According to r²SCAN+rVV10, indium sesquitelluride (In<sub>2</sub>Te<sub>3</sub>) (R3m, no. 160) has a density ρ of 5.97 g/cc, an energy relative to competing phases of 28 meV/atom and a cohesive energy (E<sub>coh</sub>) of 2.95 eV per atom. Experiment gives In2Te3 (F-43m) a cohesive energy of 2.72 eV per atom (heats of formation). Experiment gives In2Te3 (sphalerite, F-43m) a density of 5.8 g/cm³ (high-temperature form). According to DFT (r2SCAN), B2 Be1 O4 (I-4, no. 82) (no spin) has an enthalpy of formation of -2.6 eV per atom. At the r²SCAN+U level, Bi2 Co1 Fe1 O6 (P4mm, no. 99) shows a density ρ of 7.90 g/cc and an energy relative to competing phases of 30 meV/atom. According to DFT (r2SCAN), Ca1 Rh1 Si1 (P4/nmm, no. 129) has a volume of 20 Å³/atom. At the hybrid DFT (HSE06) level, F6 Li1 Na1 Pb2 (P3, no. 143) shows a calculated electronic band gap of 6.1 eV. According to a fit to the RPA's screening (on r²SCAN's bands), C2 Ca1 O6 Zn1 (R32, no. 155) has an inverse screening length of 1.46 Å⁻¹. At the the learned potential PET-MAD, at its own relaxed structure and not DFT's level, Cu3 K1 S2 (P-3m1, no. 164) shows a volume after relaxation with a machine learning potential of 22.90 Å³/atom, a MLIP formation energy (MLIP-relaxed structures) of -0.598 eV per atom and a ML-potential decomposition energy (negative if stable, all structures relaxed with the same potential) of -10 meV/atom. When Cu3 K1 S2 (C2/m) is measured, the volume is 18.23 Å³/atom (diffraction). According to DFT (PBE), BaEuTe2 (R-3m) has a density ρ of 5.74 g/cc, an energy relative to competing phases of 16 meV/atom, a cohesive energy (E<sub>coh</sub>) of 3.90 eV per atom and an electronic DOS g(E<sub>F</sub>) of 0.33 per eV per atom. According to DFT (r2SCAN), Au1 Cu1 Pd1 (I4mm, no. 107) has a net magnetic moment μ of 0.0 μB/atom. At the DFT (r2SCAN) level, As1 Mn1 Tc1 (Pnma, no. 62) shows a density ρ of 8.16 g/cc, a cohesive energy (E<sub>coh</sub>) of 4.36 eV per atom and an electronic DOS g(E<sub>F</sub>) of 0.37 per eV per atom. According to r²SCAN+rVV10, europium trihydroxide (Eu(OH)<sub>3</sub>) (Pmn2<sub>1</sub>, no. 31) has a maximum local moment m<sub>max</sub> of 5.95 μB, a μ<sub>0M</sub> of 0.00 T and an E(lowest non-FM order) − E(FM) of -2 meV per magnetic atom. According to DFT (r2SCAN), Lu8 Te1 (P-62m, no. 189) has a density ρ of 9.92 g/cc, an energy relative to competing phases of -7 meV/atom, a cohesive energy (E<sub>coh</sub>) of 4.41 eV per atom and an electronic DOS g(E<sub>F</sub>) of 0.84 per eV per atom. According to r²SCAN+rVV10, O5 Pb1 Th2 (C2/m, no. 12) has a net magnetic moment μ of 0.0 μB/atom. According to DFT (r2SCAN), Mn5 Rh4 Te5 (I-4, no. 82) has a maximum local moment m<sub>max</sub> of 4.12 μB, a μ<sub>0M</sub> of 0.88 T, a magnitude of the spin polarization at the Fermi level of 73 % and an E(lowest non-FM order) − E(FM) of 50 meV per magnetic atom. At the DFT (r2SCAN) level, Cu2Mg3Ni2O8 (P-1) shows an energy relative to competing phases of 24 meV/atom and an electronic DOS g(E<sub>F</sub>) of 0.02 per eV per atom. According to DFT (PBE), B6 Ce2 Os9 (P6/mmm, no. 191) has an enthalpy of formation of -0.2 eV per atom. At the DFT (r2SCAN) level, Ti2FeN (P63/mmc) shows an enthalpy of formation of -0.9 eV per atom. According to r²SCAN+rVV10, B12 Cl2 O17 (C2, no. 5) has a net magnetic moment μ of 0.0 μB/atom. At the r²SCAN+U level, Cl6 Na1 V1 W1 (P312, no. 149) shows a density ρ of 3.39 g/cc and an energy relative to competing phases of 26 meV/atom. At the DFT (r2SCAN) level, Ba2 Fe1 K1 O3 (P4mm, no. 99) (remark: the magnetic order is undecided) shows a net magnetic moment μ of 0.4 μB/atom. According to DFT (r2SCAN), CoPd2Se4 (C2/m) (remark: the magnetic order is undecided) has a net magnetic moment μ of 0.1 μB/atom. According to hybrid DFT (HSE06), RbBiAl2O6 (C2/m) has a calculated min. direct gap of 4.23 eV. According to DFT (r2SCAN), Al1 Fe2 V1 (P4/mmm, no. 123) has a density ρ of 6.94 g/cc, an energy relative to competing phases of 78 meV/atom, a cohesive energy (E<sub>coh</sub>) of 4.58 eV per atom and an electronic DOS g(E<sub>F</sub>) of 0.10 per eV per atom. At the r²SCAN+U level, Cr1 In1 O3 (R3c, no. 161) shows an enthalpy of formation of -2.1 eV per atom. According to DFT (r2SCAN), B4 Na2 Rh3 Ru1 (C2, no. 5) has a net magnetic moment μ of 0.0 μB/atom. At the DFT (r2SCAN) level, HfPtAl (P63/mmc) shows a net magnetic moment μ of 0.1 μB/atom. At the r²SCAN+rVV10 level, Ag1 S4 Ta1 Tl2 (C2, no. 5) shows a net magnetic moment μ of 0.0 μB/atom. According to DFT (r2SCAN), rhodium orthovanadate (RhVO<sub>4</sub>) (P2<sub>1</sub>2<sub>1</sub>2, no. 18) has an enthalpy of formation of -1.8 eV per atom. At the DFT (PBE) level, BaPbF6 (R-3m) shows a density ρ of 5.69 g/cc, an energy relative to competing phases of -88 meV/atom and a cohesive energy (E<sub>coh</sub>) of 4.16 eV per atom. According to DFT (PBE), Cr1 Pt3 Zn2 (P4/mmm, no. 123) has a density ρ of 14.65 g/cc, an energy relative to competing phases of 16 meV/atom, a cohesive energy (E<sub>coh</sub>) of 4.29 eV per atom and an electronic DOS g(E<sub>F</sub>) of 0.43 per eV per atom. At the DFT (r2SCAN) level, RbCuF4 (P4/mmm) shows a net magnetic moment μ of 0.0 μB/atom. According to r²SCAN+U, chromous oxide (CrO) (R-3m, no. 166) has a volume of 12 Å³/atom.